Simulation summary

compound, space group, system, theory, remark, result, experiment
Sr3Fe2SnO9, P-3m1, -, rMS-RPBEl, -, N(E) within ~0.4 eV of E_F 0.114 states/eV per atom; spin polarization near E_F 35.04 %; largest atomic spin magnetic moment 3.349 μ_B, -
SrAgBiSe3 (010), P21/m, 10.4 Å thick layer, rev-vdW-DF2, -, ionisation energy 5.57 eV, -
MgZn2Te3, Cc, -, HSE06, -, theoretical bandgap energy 2.47 eV, -
ordered Mo0.5W0.5O3, P4mm, -, PBE0, -, theoretical largest energy gap near the Fermi level 1.943 eV; theoretical energy gap between occupied and unoccupied states 1.943 eV, -
BaCF, C2/m, "B substituting for C, 1 in 8", PBEsol+D3(BJ), doubtful, theoretical largest energy gap near the Fermi level 1.575 eV, -
delafossite silver indium oxide, R-3m, -, BLYP, -, theoretical largest energy gap near the Fermi level 0.393 eV; theoretical energy gap between occupied and unoccupied states 0.393 eV, "band gap = 2.05 eV (3-layer polytype, powder, diffuse reflectance)"
GeGa2O4, Ama2, -, r²SCAN, -, lattice constant a 8.285 Å; lattice constant b 9.780 Å; unit-cell edge length c 5.077 Å, -
α-cristobalite silica, P41212, "Nb_{Si} defect, 25% Nb doping", HSEsol, "doubtful: the cells may differ in a second way, such as a distortion that only some of them made, so their differences needn't come from the stated change", theoretical largest energy gap near the Fermi level 3.186 eV; theoretical energy gap between occupied and unoccupied states 2.315 eV, undoped SiO2 (phase not stated): band gap = 9.0 eV (300 K)
HfNbSn2S8, -, "neutral V_{Sn} defect (site 2 of 2) in a sheet, relative to the pure elements, supercell of 36 atoms", HSE06, doubtful: it includes the strain energy of another functional's geometry, energy of formation 3.55 eV, -
2H-tin disulfide, -, "W_{Sn} defect, 1 in every 9 substituted", r²SCAN+rVV10, -, lattice constant a 3.660 Å; unit-cell edge length c 5.906 Å; average bond length at the dopant site (6 nearest neighbors) 2.448 Å; relative change in mean atomic volume -1.046 %, -
Ta3Ru, P4/mmm, -, r²SCAN, -, average volume per atom 16.9 Å³/atom, -
Ni2ZnSn3Pb, Cm, -, HISS, -, average volume per atom 19.7 Å³/atom, -
Zr4NbC5, R-3m, -, r²SCAN, -, N(E) within ~0.4 eV of E_F 0.213 states/eV per atom, -
ScAsO4, Cmcm, -, r²SCAN, -, modulus of rigidity (Hill average) 51.20 GPa; E_VRH 128.2 GPa; Poisson's ratio (Voigt–Reuss–Hill average) 0.252; longitudinal sound speed in the polycrystalline material 6.239 km/s; transverse wave speed c_T in a polycrystalline solid 3.593 km/s; θ_D from the mean sound velocity 507.4 K, -
KNaPdSe2, Cmc21, -, r²SCAN, -, theoretical bandgap energy 1.15 eV, -
Ca2Pt3PdAl4, P-4m2, -, AM05, -, N(E) within ~0.4 eV of E_F 0.481 states/eV per atom, -
In3BiTe4, Pmmn, "Mg substituting for In (site 2 of 2), 1 in 12", PET-OMAD-S (machine-learned potential), -, substitution energy -1.00 eV, -
ordered Sn0.2Ge0.8Se0.4Te0.6 (11-20), R3m, 6.2 Å thick layer, HSE12, doubtful: it includes the strain energy of another functional's geometry, E_surf 0.30 J/m2, -
Nb5S2, P-1, "neutral C_{i} defect, 28-atom supercell", r²SCAN, -, N(E) within ~0.4 eV of E_F 0.656 states/eV per atom, -
Ti5Si, Cmmm, "Mn_{Ti} defect (site 1 of 3), 1 in every 30 substituted", LDA, doubtful: it includes the strain energy of another functional's geometry, substitution energy 0.21 eV, -
CaOBr, C2/m, -, MACE-MPA-0+D3(BJ) (machine-learned potential), -, lowest zone-center optical phonon frequency (negative if imaginary) 62.29 cm^-1, -
ZrTi6Sb6, P6/mmm, "(10-11) surface, 12.9 Å film", vdW-DF2, -, electron work function 4.37 eV, -
RbO2 (rubidium superoxide), C2/c, "(010) surface, 9.0 Å thick layer", PET-OMAD-S (machine-learned potential), -, E_surf 0.22 J/m2, -
Bi2MnNiO6, P21/c, "neutral Mn-on-Ni antisite, 40-atom cell", PBEsol, "doubtful: the moment doesn't fit the electron count, so bands are partly filled on this k-mesh", total spin moment m_s of the cell 22.18 μ_B; largest atomic spin magnetic moment 3.380 μ_B, -